First-principles data

formula & space group & system & measured & functional & calculated band gap [eV] \\
\hline
hexagonal ZnTe & P6$_{3}$mc & (11$\bar{2}$0) surface plane, d$_{slab}$ = 4.3 Å & ZnTe (P63mc): optical gap 3.13 eV (nanostructure, 1.5 nm, (11-20) face, UV-Vis absorption) & HSE06@PBE & 3.6 \\
α-quartz GeO$_{2}$ & - & - & band gap 6.6 eV (hexagonal, quartz type) & rev-vdW-DF2 & 3.1 \\
SnSSe & Cm & 2D form, thickness of 2 layers & SnSSe (alloy, P-3m1): band gap 1.59 eV (nanostructure, diffuse reflectance) & HSE06 & 1.6 \\
Y$_{2}$BiO$_{2}$ & I4/mmm & (100) surface plane, d$_{slab}$ = 5.8 Å & bulk Y2BiO2 (I4/mmm): band gap 0 eV (a metal, no gap) & LDA & 0.0 \\
Nb3Ga2 & P4/mbm & (100) surface, 10.4 Å film & - & PBE & 0.0 \\
Na$_{2}$CuInP$_{2}$ & - & (001) slab, about 7 Å thick, with potassium in place of the outermost sodium & - & LDA & 0.0 \\
In$_{2}$AlGaS$_{2}$Te$_{2}$ & C2 & - & - & HSE06@PBE & 0.9 \\
Cs$_{3}$HBr$_{2}$ & P$\bar{6}$m2 & (11$\bar{2}$0) surface plane, d$_{slab}$ = 9.8 Å & - & HSE06@PBE & 3.4 \\